PBEsol gives pyrochlore NaSbO₃ a volume of 14 Å³ per atom. Measurements on it find a volume of 13.27 Å³/atom (diffraction).
r²SCAN predicts that ZnMnSb (space group R3m, No. 160) has a volume of 20 Å³ per atom.
r²SCAN predicts that InAuLu (space group F4̄3m, No. 216) has a volume of 24 Å³ per atom.
PBE predicts that primitive tetragonal Rh₄YB₄ has a volume of 12 Å³ per atom. Experimentally, it has a volume of 11.59 Å³/atom (diffraction).
r²SCAN gives GaPd₃Zr₂Sb (space group R3m, No. 160) a volume of 19 Å³ per atom.
r²SCAN predicts that FeCuLiF₆ (space group Pc, No. 7) has a volume of 11 Å³ per atom.
r2SCAN+rVV10 gives LiCuO (space group I4/mmm) a volume of 11 Å³ per atom. In experiments on LiCuO (I4/mmm), the volume is 11.50 Å³/atom (diffraction).
r²SCAN gives Mg5In2 (space group Ibam) a volume of 23 Å³ per atom.
r2SCAN+U gives FeSeO₄F (space group C2/c, No. 15) a volume of 13 Å³ per atom.
r²SCAN gives Au₂Ba (space group P6/mmm, No. 191) a volume of 28 Å³ per atom. As measured, it has a volume of 27.44 Å³/atom (diffraction).
r2SCAN+rVV10 gives RhCs₂O₃ (space group Immm, No. 71) a volume of 21 Å³ per atom.
r²SCAN gives V₂SrF₆ (space group C2/m, No. 12) a volume of 15 Å³ per atom.
r²SCAN gives 6H-AlCaSi (space group P6₃/mmc, No. 194) a volume of 22 Å³ per atom.
r2SCAN+rVV10 predicts that Zn₈Ir₄Sr₃ (space group I4/mmm, No. 139) has a volume of 19 Å³ per atom.
r²SCAN predicts that MnCaN (space group P4₂/mmc, No. 131) has a volume of 16 Å³ per atom.
r2SCAN+U predicts that double perovskite TiMnLa₂O₆ has a volume of 13 Å³ per atom.
r²SCAN gives Ti3Hg2Cd3B4 (space group P-6m2) a volume of 15 Å³ per atom.
PBE gives LuZrHgGa2 (space group Cmmm) a volume of 20 Å³ per atom.
HSE06 predicts that double perovskite BiKCs₂F₆ has a volume of 23 Å³ per atom. When it is measured, the volume is 21.83 Å³/atom (diffraction).
PBE predicts that Ni₅Hf (space group P6/mmm, No. 191) has a volume of 13 Å³ per atom.
r²SCAN predicts that W₃TaC (space group P4/nmm, No. 129) (no spin) has a volume of 14 Å³ per atom.
PBE predicts that AlNa₃As₂ (space group Ibam, No. 72) has a volume of 25 Å³ per atom.
r²SCAN gives KCoS2 (space group C2/c) a volume of 24 Å³ per atom.
r2SCAN+rVV10 predicts that PtMn₂Te₃I₂ (space group P6₃/mmc, No. 194) has a volume of 29 Å³ per atom.